First-principles data

AgCrSe₂ (silver chromium diselenide) [R3m] by HSE06 → theoretical electronic band gap 0.92 eV [observed: band gap 0.5 eV (ordered layered phase, single crystal, optical conductivity from reflectivity)]
GeSi8 [I41/amd] by HSE06 → theoretical electronic band gap 1.10 eV
BeO₇Pb₂Si₂ [P4̄2₁m] by DD-r2SCANH with spin-orbit coupling → theoretical electronic band gap 5.18 eV
FeS₄Sc₂ [Fd3̄m] by HSE06 → theoretical electronic band gap 1.84 eV
CaSe₄Sr₃ [Cmmm] by r2SCAN+rVV10 → theoretical electronic band gap 2.55 eV
As₃Be₂SbSi₂ [C2] by DD-r2SCANH with spin-orbit coupling → theoretical electronic band gap 1.39 eV
Tl3AsO3 [R3m] by HSE06 → theoretical electronic band gap 1.83 eV
GeN₄P₂ [Pna2₁] by HSE06 → theoretical electronic band gap 4.11 eV